First-principles data

Measurements on HfS2 (P-3m1) find a band gap of 2.06 eV (an indirect gap, at 20 K, by optical transmittance and thermoreflectance, on a single crystal). When 1T-HfS2 (P-3m1) (+1% biaxial strain in the (0001) plane) is calculated with HSE06@PBE, the calculated band-gap energy is 1.80 eV. We ran PBE+D3(BJ) on a two-dimensional structure of BiSbSe2Te (+4% uniaxial strain along a shortest lattice vector) and found that its EA is 4.89 eV. When ScTi3N4 (Pm-3m) (+1% biaxial strain in the (001) plane) is calculated with PET-OMAD-S (machine-learned potential), the atomic volume is 9.8 Å³ per atom. Experiment gives AlSb (F-43m) a volume of 28.86 Å³/atom (diffraction). When aluminum antimonide (Pa-3) is calculated with DFT (PBEsol), the atomic volume is 26.6 Å³ per atom. When NiCuIn3 (P3m1) (-1.5% uniaxial strain along [1-100]) is calculated with DFT (PBEsol), the atomic volume is 17.9 Å³ per atom. We ran DFT (PBEsol) on Ta3W2C5 (C2/m) and found that its atomic volume is 10.7 Å³ per atom. When BaSrTi2O6 (Amm2) (+1% uniaxial strain along [100], other dimensions held) is calculated with DFT (PBEsol), the mean nearest-neighbour distance is 2.066 Å, the minimum first-shell distance around Ba is 2.748 Å and the largest Ba–ligand distance in the first coordination shell is 2.881 Å. We ran GLLB-SC on Mg3CdO4 (Pm-3m) (-1% biaxial strain in the (001) plane) (remark: doubtful) and found that its m_h* (harmonic average over directions) is 0.786 m_0. In experiments on CoFe (Pm-3m), the volume is 11.66 Å³/atom (diffraction). We ran DFT (PBE) on CoFe (Pm-3m) and found that its atomic volume is 11.5 Å³ per atom. Measurements on unstrained Nb2N (phase not stated) find a density of 8.08 g/cm³. Measurements on unstrained Nb2N (β, P-31m) find a = 5.267, c = 4.988 Å. We ran DFT (PBEsol) on β-diniobium nitride (-1.2% biaxial strain in the (0001) plane) and found that its lattice parameter a is 5.200 Å, its lattice parameter c is 4.998 Å, its mass density is 8.505 g/cm3, its mean nearest-neighbour distance is 2.136 Å, its minimum first-shell distance around N is 2.134 Å and its largest N–ligand distance in the first coordination shell is 2.140 Å. We ran DFT (PBEsol) on Hf3Ta3BC5 (Cm) (+1.6% biaxial strain in the (001) plane) and found that its lattice parameter a is 14.21 Å, its unit cell dimension b is 3.256 Å, its lattice parameter c is 6.384 Å, its mass density is 13.30 g/cm3, its mean nearest-neighbour distance is 2.257 Å and its minimum first-shell distance around C is 2.237 Å. When AlYIn2O6 (P3m1) (at 9 GPa) is calculated with rSCAN, the calculated minimum direct band gap is 2.668 eV. We ran DFT-LDA on LiNbS2 (P-3m1) (remark: doubtful: it includes the strain energy of another functional's geometry) and found that its energy relative to the ordered P63/mmc structure is 289.9 meV per atom. When Ir4GeSi3 (R3) (on the lattice of Co4GeSi3) is calculated with DFT (PBE), the mean nearest-neighbour distance is 2.353 Å and the mean bond length between the Ir site and its 13 nearest neighbours is 2.576 Å. We ran PET-MAD-S 1.6 (machine-learned potential) on ZrTiPd2Sn2 (P-4m2) and found that its lowest optical phonon frequency at Γ (imaginary shown as negative) is 97.64 cm⁻¹. We ran DFT (PBEsol) on ZrTi3O8 (Cm) (+3% uniaxial strain along [100]) and found that its atomic volume is 12.2 Å³ per atom. We ran DFT (PBEsol) on alpha-molybdenum diboride (P6/mmm) (-2% biaxial strain in the (0001) plane) and found that its lowest optical phonon frequency at Γ (imaginary shown as negative) is 322.8 cm⁻¹. When a two-dimensional structure of GeBi2Te4 (+1% biaxial strain in its plane) is calculated with DFT (PBE) (remark: doubtful), the valence band maximum below the vacuum level is 5.32 eV. As measured, TiN (Fm-3m) has a volume of 9.51 Å³/atom (diffraction). We ran DFT (PBE) on rock-salt TiN (Fm-3m) and found that its atomic volume is 9.6 Å³ per atom. When Fe2RhCo (Cmmm) (+0.5% biaxial strain in the (100) plane) is calculated with MACE-MPA-0 (machine-learned potential), the elastic strain energy is 0.412 meV per atom and the ⟨σ_∥⟩ (tension positive) is 1.061 GPa. When Ir2NiSi6 (I4/mmm) is calculated with DFT (PBE), the formation energy from the elements is -0.47 eV atom⁻¹. We ran DFT (PBEsol) on Hf3TiO8 (Pmm2) and found that its mass density is 9.205 g/cm3, its mean nearest-neighbour distance is 1.992 Å, its lattice parameter a is 3.513 Å, its unit cell dimension b is 7.060 Å, its lattice parameter c is 5.174 Å and its mean bond length between the Ti site and its 4 nearest neighbours is 1.942 Å. When ZrGeSi2O8 (P1) is calculated with MACE-MPA-0+D3(BJ) (machine-learned potential), the arithmetic mean of the Voigt and Reuss shear moduli is 18.51 GPa, the Hill Young's modulus E_H is 36.48 GPa, the highest Γ-point phonon frequency of the simulation cell is 1047 cm⁻¹ and the ΔE relative to the C2 ordered structure (100% unlike pairs) is -4.669 meV per atom. In the lab, unstrained ScN (Fm-3m) shows a volume of 10.94 Å³/atom (diffraction). When scandium nitride (P63/mmc) (+0.75% biaxial strain in the (0001) plane) is calculated with optB88-vdW, the atomic volume is 13.6 Å³ per atom.